Compound, Symmetry, System, measured, Method, Result
CoAsP2, "Imm2, no. 44", -, -, r2SCAN+rVV10, volume 15.1 Å³ per atom
HgCuRb2Br6, "P1, no. 1", -, -, r2SCAN+rVV10, density 4.75 g/cm³; E_hull (compound itself excluded from the hull) 39 meV atom⁻¹; cohesive energy 2.62 eV/atom
CrCs2Cl4, "Cmce, no. 64", -, -, PBE+U, density 3.19 g/cm³
SnPbF4, "P4/mmm, no. 123", -, "SnPbF4 (fluorite, Fm-3m): band gap 3.5 eV (quenched to room temperature)", DFT-HSE06, calculated Eg (direct) 4.51 eV
NiLa4BaSe4, "R-3m, no. 166", -, -, r2SCAN+rVV10, density 6.08 g/cm³; cohesive energy 5.32 eV/atom
MgBaTe2, "I4/mcm, no. 140", -, -, DFT-PBE, density 5.13 g/cm³; E_hull (compound itself excluded from the hull) 68 meV atom⁻¹; cohesive energy 3.34 eV/atom
VO2H, "Cmc2_1, no. 36", -, -, DFT-PBE, largest atomic magnetic moment 1.17 μ_B; magnetisation μ0M 0.00 T; energy gain of the FM state over the most stable alternative spin configuration -104 meV per magnetic atom
Ni2La, "P6/mmm, no. 191", -, Ni2La (phase not stated): formation enthalpy -59.9 kJ/mol, DFT-PBE, formation energy from the elements -0.32 eV/atom
PbCs3O3I, "P6_3/m, no. 176", -, -, DFT-HSE06, calculated band-gap energy 3.26 eV
Mg3B4O9, "C2/c, no. 15", compare: mixture, -, RPBE, RPBE equilibrium volume 10.57 Å³ per atom; ΔEf (RPBE) -2.406 eV/atom
BaO2·2H2O, "Cmm2, no. 35", -, -, r2SCAN+rVV10, formation energy from the elements -1.38 eV/atom
GaHg2TlSe4, "I222, no. 23", -, -, DFT-HSE06, calculated Eg (direct) 2.42 eV
PdLuAs, "F-43m, no. 216", -, -, DFT-r2SCAN, net spin moment 0.00 Bohr magnetons per atom
VTcO4, I41md, -, -, r2SCAN+U, volume 10.5 Å³ per atom
K2S, "P6_3/mmc, no. 194", -, -, HSEsol, net spin moment 0.00 Bohr magnetons per atom
(1 0 0) Rh3LuB surface, "Pm-3m, no. 221", -, -, DFT-r2SCAN, surface energy per unit area 2.25 J/m2
V14Se3S25, "P3, no. 143", -, -, DFT-HSE06, calculated band-gap energy 0.75 eV
YbLiAs, "P4/nmm, no. 129", -, -, DFT-r2SCAN, formation energy from the elements -1.18 eV/atom
HfGeS3, "P2_1/m, no. 11", -, -, HSE06+D3, volume 21.1 Å³ per atom
Cr2O4(OH)·H2O, "P1, no. 1", -, -, DFT-r2SCAN, net spin moment 0.00 Bohr magnetons per atom
Lu2B3, "Cmcm, no. 63", -, -, DFT-r2SCAN, bulk modulus B0 111 GPa
RhK2O2, "Immm, no. 71", -, -, DFT-r2SCAN, volume 16.3 Å³ per atom
Rh2NiO4, "Fd-3m, no. 227", -, -, DFT-r2SCAN, density 7.11 g/cm³; E_hull (compound itself excluded from the hull) 45 meV atom⁻¹; cohesive energy 4.77 eV/atom
SbOF, C222, -, SbOF (Pnma): volume 16.62 Å³/atom (diffraction), DFT-PBE, volume 14.7 Å³ per atom